[GFN1-xTB (tight binding)] trigonal ordered Ga0.75Al0.25N (space group No. 156), -1.2% biaxial strain in the (0001) plane: energy relative to the unstrained structure = 2.514 meV/atom, average in-plane stress (tensile positive) = -2.668 GPa
[optPBE-vdW] tetragonal Pt4NbV3 (space group No. 139): formation enthalpy = -0.56 eV/atom
[PET-OMat-S (machine-learned potential)] trigonal Ta2Nb2CN (space group No. 156): K0 = 229 GPa
[PET-OMAD-S (machine-learned potential)] monoclinic Mg2ScPd2 (space group No. 12), +1.6% uniaxial strain along [001]: lowest zone-center optical phonon frequency (negative if imaginary) = 79.53 cm⁻¹
[r2SCAN+rVV10] monoclinic ZrSn2S2Se4 (space group No. 12): lattice parameter a = 14.15 Å, unit-cell parameter b = 3.757 Å, lattice constant c = 8.851 Å, calculated density = 5.173 g/cm3, mean nearest-neighbour (NN) spacing = 2.641 Å, ∠(a, c) of the conventional cell = 104.8 degrees
[HSE06 hybrid DFT] trigonal BeHg2ZnS4 (space group No. 156): computed energy gap = 1.32 eV
[PET-MAD-S 1.6 (machine-learned potential)] monoclinic In4N3P (space group No. 8): formation enthalpy = -0.05 eV/atom
[AM05] orthorhombic La2AlSi2 (space group No. 71): computed energy gap = 0.00 eV
[DFT-LDA] monoclinic ZnY4Se7 (space group No. 8): formation enthalpy = -1.68 eV/atom
[SG4] orthorhombic Mn2FeNi (space group No. 25), at 4 GPa: cell volume per atom = 10.0 Å3/atom
[DFT (PBEsol)] ZrHf2NbN4 (space group P4/mmm) (remark: without LO-TO splitting): maximum zone-center phonon frequency (no LO-TO splitting) = 593 cm⁻¹
[r2SCAN meta-GGA] HfZr2C3 (space group P3m1), +1.6% biaxial strain in the (0001) plane, other dimensions held: energy relative to the unstrained structure = 8.946 meV/atom, average in-plane stress (tensile positive) = 5.336 GPa
[r2SCAN meta-GGA] trigonal Mo3Rh2Pt (space group No. 156): electronic DOS in a window of about ±0.2 eV centered on the Fermi energy = 1.014 states/eV per atom, intraband plasma frequency ωp (isotropic average) = 6.027 eV, intraband plasma frequency ωp (E ∥ ab) = 6.931 eV, intraband plasma frequency ωp (E ∥ c) = 3.592 eV, product of resistivity and electron mean free path, averaged over directions = 6.675 10⁻¹⁶ Ω m², product of resistivity and electron mean free path in the ab plane = 5.158 10⁻¹⁶ Ω m²
[HSE06 hybrid DFT] rhombohedral PtAg (space group No. 166), on the lattice of PtPd: lowest zone-center optical phonon frequency (negative if imaginary) = 94.96 cm⁻¹
[HSE06 hybrid DFT] GaAl2N3 (space group P31m): computed energy gap = 4.75 eV; vs experimental value: GaAl2N3 (alloy, P63mc): band gap 4.87 eV (film, optical transmittance and reflectance)
[r2SCAN meta-GGA] triclinic NaSr2InI2Br4 (space group No. 1): formation enthalpy = -1.92 eV/atom
[DFT (PBEsol)] hexagonal Ta2WNbP4 (space group No. 187): c33 = 450.8 GPa, c44 = 209.5 GPa, Poisson's ratio (Voigt–Reuss–Hill average) = 0.239, longitudinal sound velocity vl (polycrystalline) = 6.243 km/s, vt (polycrystal) = 3.654 km/s, Debye temperature derived from elastic moduli = 487.4 K
[r2SCAN meta-GGA] D03 Cu3Al, +2% biaxial strain in the (111) plane, other dimensions held: electronic DOS in a window of about ±0.2 eV centered on the Fermi energy = 0.262 states/eV per atom, average Fermi velocity = 12.07 10⁵ m/s, energy relative to the unstrained structure = 10.82 meV/atom, average in-plane stress (tensile positive) = 6.883 GPa
[vdW-DF-cx] LiIrS2 (space group P63/mmc): cell volume per atom = 16.8 Å3/atom
[Stillinger-Weber (force field)] rhombohedral HgZn4STe4 (space group No. 160), +1% uniaxial strain along [1-100], other dimensions held: energy relative to the unstrained structure = 0.734 meV/atom, uniaxial stress σ (positive in tension) = 0.843 GPa
[r2SCAN-L] tetragonal VNb3C2N2 (space group No. 123): electronic DOS in a window of about ±0.2 eV centered on the Fermi energy = 0.545 states/eV per atom
[SevenNet-0 (machine-learned potential)] orthorhombic Y2Ir2Ga (space group No. 71): cell volume per atom = 20.5 Å3/atom
[DFT (PBEsol)] trigonal Ga2Al2AsSb3 (space group No. 156): electronic DOS in a window of about ±0.2 eV centered on the Fermi energy = 0.036 states/eV per atom, G_VRH = 29.98 GPa, Hill-averaged Young's modulus = 76.15 GPa, c11 = 97.37 GPa, c12 = 37.19 GPa, c13 = 27.11 GPa
[PET-OMat-S (machine-learned potential)] orthorhombic ordered Mg0.25Zn0.75S (space group No. 25): cell volume per atom = 20.9 Å3/atom
[r2SCAN meta-GGA] BaAgIn6 (space group P4/mmm): formation enthalpy = -0.35 eV/atom
[HSE06 hybrid DFT] rhombohedral TiZn3Ga3 (space group No. 166): computed energy gap = 0.00 eV
[MACE-MPA-0 (machine-learned potential)] BaS2 (space group Immm): formation enthalpy = -1.41 eV/atom
[r2SCAN meta-GGA] Ca2MgS3 (space group Cc): cell volume per atom = 28.0 Å3/atom
[r2SCAN+D3(BJ)] tetragonal Cu2CaCl4 (space group No. 111): lowest zone-center optical phonon frequency (negative if imaginary) = 33.27 cm⁻¹, average high-frequency dielectric constant = 3.367, n_avg (long-wavelength limit, mean over directions) = 1.835, double refraction (ne − no) = -0.031
[HSE06 hybrid DFT] tetragonal ZrPd2Zn (space group No. 139): lowest zone-center optical phonon frequency (negative if imaginary) = 122.3 cm⁻¹
[DFT (PBEsol)] tetragonal VNi2Zn (space group No. 123): electronic DOS in a window of about ±0.2 eV centered on the Fermi energy = 0.652 states/eV per atom, average Fermi velocity = 3.755 10⁵ m/s, G_VRH = 85.54 GPa, Hill-averaged Young's modulus = 224.2 GPa, c11 = 335.7 GPa, c12 = 95.15 GPa
[TM] Ti4N3O (space group Cmmm): computed energy gap = 0.00 eV